## MnPbSrO₄ in P4/mbm, No. 127
r2SCAN+rVV10 results
average volume per atom: 13 Å^3/atom

## V₂Sr₃Na₂F₁₂ in C2/m, No. 12
r2SCAN+U results
average volume per atom: 15 Å^3/atom

## Li2Ag2Sn in R3m
r2SCAN results
average volume per atom: 18 Å^3/atom

## AcICl3 in P-1
r2SCAN+rVV10 results
average volume per atom: 31 Å^3/atom

## D022 InPd₃
PBE results
average volume per atom: 16 Å^3/atom

## Ba₃IrC₃N₃ in R-3c, No. 167
r2SCAN results
average volume per atom: 22 Å^3/atom

## TiHg₂KF₆ in P-1, No. 2
r2SCAN+U results
average volume per atom: 20 Å^3/atom

## Ti₂Mg₂Bi₂O₉ in Pbam, No. 55
r2SCAN results
average volume per atom: 14 Å^3/atom

## Mn₃Zn₂O₅ in Cm, No. 8
r2SCAN+U results
average volume per atom: 13 Å^3/atom

## Pt₃ErSi in P4mm, No. 99
PBE results
average volume per atom: 18 Å^3/atom

## Fe₄Tl₃F₁₃ in I4/mmm, No. 139
r2SCAN results
average volume per atom: 14 Å^3/atom

## OsHfP in P-62m, No. 189
r2SCAN results
average volume per atom: 15 Å^3/atom

## TaNa₂CsS₄ in Ama2, No. 40
r2SCAN+rVV10 results
average volume per atom: 34 Å^3/atom

## vanadium monoxide in Pmmn, No. 59
r2SCAN+U+rVV10 results
average volume per atom: 10 Å^3/atom
measured: VO (Fm-3m): volume 8.74 Å³/atom (diffraction)

## MnS₃ in P2₁/m, No. 11
PBE results
average volume per atom: 22 Å^3/atom

## ReKN₂ in R-3m, No. 166
r2SCAN+rVV10 results
average volume per atom: 12 Å^3/atom

## CuMn in P4/nmm, No. 129
r2SCAN+rVV10 results
average volume per atom: 13 Å^3/atom

## LaLi₈C in C2/m, No. 12, nonmagnetic calculation
r2SCAN results
average volume per atom: 21 Å^3/atom

## CrLi₂Cl₄ in C2/m, No. 12
r2SCAN+U results
average volume per atom: 20 Å^3/atom
measured: CrLi2Cl4 (C2/c): volume 20.39 Å³/atom (diffraction)

## Bi₃HgMg₂Rb₃ in Cmme, No. 67
r2SCAN+rVV10 results
average volume per atom: 35 Å^3/atom

## Li3TcO4 in Cmmm
r2SCAN results
average volume per atom: 9 Å^3/atom

## GaCu₃Li₂Si₂ in Amm2, No. 38
r2SCAN results
average volume per atom: 15 Å^3/atom

## Lu₃Rb₃Te₂S₄ in R-3m, No. 166
r2SCAN+rVV10 results
average volume per atom: 29 Å^3/atom

## AlLi₃P₂ in I-42d, No. 122
r2SCAN results
average volume per atom: 16 Å^3/atom